Crystal  Space group  Case  Functional  Result  experiment
orthorhombic PbS  Cmcm  under 2 GPa pressure  rev-vdW-DF2  volume 24.8 Å³/atom  PbS (Fm-3m) at ambient pressure: volume 25.98 Å³/atom (200 K, diffraction)
tetragonal Cu2ZnZrSe4  I-42m  -  DFT (r2SCAN)  density 5.385 g/cm³; mean distance to the nearest neighbour 2.447 Å; lattice constant a 5.742 Å; lattice constant c 11.21 Å; mean distance from the Zr site to its 4 nearest neighbours 2.560 Å  -
tetragonal Tl2MnSnTe4  I-42m  under biaxial strain of +1% in the (001) plane  hybrid DFT (HSE06)  largest spin moment on one atom 4.482 μB  -
CeIrAl4Sn2  P4/mmm  -  DFT (LDA)  net magnetic moment 0.11 μB/atom  -